| crystal | space group | system | theory | remark | cell volume per atom [A^3/atom] | observed |
|---|---|---|---|---|---|---|
| Ta2NbC3 | I4/mmm, No. 139 | - | DFT (r2SCAN) | - | 11 | - |
| Sc5AsTe4 | Immm, No. 71 | - | r2SCAN+SOC | - | 25 | - |
| Tl6AlGaPtO8 | F-43m, No. 216 | - | MACE-MPA-0 (machine-learned potential) | - | 17 | - |
| CoPt2Ni3Si6 | P4mm, No. 99 | - | SG4 | - | 12 | - |
| InBr | Cmcm | -1.5% biaxial strain in the (010) plane | DFT-LDA | - | 29 | unstrained InBr (Cmcm): volume 32.67 Å³/atom (diffraction) |
| monoclinic NaSbS2 | C2/c | started as P-1 | DFT (PBEsol) | - | 23 | NaSbS2 (P-1): volume 23.95 Å³/atom (diffraction) |
| OsAg2CuO4 | P2/m, No. 10 | - | DFT (r2SCAN) | - | 13 | - |
| CuAgB2Se4 | I-4, No. 82 | under biaxial strain of +1.5% in the (001) plane | hybrid DFT (HSE06) | - | 18 | - |
| LiYO2 | P4/nmm | - | DFT (PBEsol) | - | 12 | LiYO2 (P21/c): volume 12.87 Å³/atom (diffraction) |
| HfZrTi2Ni2Ru2 | P-4m2, No. 115 | - | SevenNet-l3i5 (machine-learned potential) | - | 16 | - |
| Ag2CuAu2 | I4mm, No. 107 | - | vdW-DF3-opt1 | - | 16 | - |
| Hf2NbTe6 | C2/m, No. 12 | - | rev-vdW-DF2 | - | 29 | - |
| WCo2Pt | I4/mmm, No. 139 | P = 5 GPa | SevenNet-l3i5 (machine-learned potential) | - | 13 | - |
| NiAs-type ZrTe | - | - | DFT (r2SCAN) | - | 24 | volume 22.75 Å³/atom (diffraction) |
| MnFe5Al4 | P4/mmm, No. 123 | - | DFT (PBEsol) | doubtful | 11 | - |
| Ba3NbFe2S9 | P-3m1, No. 164 | - | DFT (PBEsol) | - | 21 | - |
| Pb2HfSnO6 | Fm-3m, No. 225 | - | DFT (PBEsol) | - | 14 | - |
| Cr2MoCo5 | Cmmm, No. 65 | - | SOGGA | - | 11 | - |
| Ga6NP5 | P3m1, No. 156 | under biaxial strain of -0.5% in the (0001) plane | DFT (r2SCAN) | - | 19 | - |
| RuO2 | P4_2/mnm, No. 136 | - | optB88-vdW | - | 11 | volume 10.46 Å³/atom (diffraction) |
| MoRu8 | I4/mmm, No. 139 | - | PET-OMat-S (machine-learned potential) | - | 14 | - |
| GaNbO4 | P1, No. 1 | 62% unlike-species pairs, P1 ordering | DFT (r2SCAN) | - | 13 | GaNbO4 (C2): volume 12.59 Å³/atom (diffraction) |
| MgCdRh8Zn4Sn2 | I4/mmm, No. 139 | - | HISS | - | 14 | - |
| Nb7Ni | R-3m | -0.5% uniaxial strain along [11-20] | GFN1-xTB (tight binding) | - | 19 | - |
| L10 TiIr | - | uniaxial strain ε = -0.8% along [110] | HSEsol | - | 14 | unstrained TiIr (P4/mmm): volume 15.21 Å³/atom (diffraction) |
| Pd6In | R-3, No. 148 | - | DFT (PBEsol) | - | 15 | - |
| Rb2NaFeBr6 | Fm-3m | - | mBEEF | not the ground state | 32 | - |
| AlGa3P2As2 | Cm | at 3 GPa | PBEsol+D3 | - | 21 | - |
| PbFeC2O6 | R-3m, No. 166 | - | DFT (PBEsol) | - | 12 | - |
| SrMgAg5 | I-4m2, No. 119 | under biaxial strain of +1% in the (001) plane | hybrid DFT (HSE06) | - | 22 | - |
| Pb3SnSe2Te2 | P4/mmm, No. 123 | uniaxial strain ε = +1.5% along [110] | MS1 | - | 32 | - |
| WMo3S2Te6 | Imm2, No. 44 | under biaxial strain of +0.5% in the (010) plane | rev-vdW-DF2 | - | 24 | - |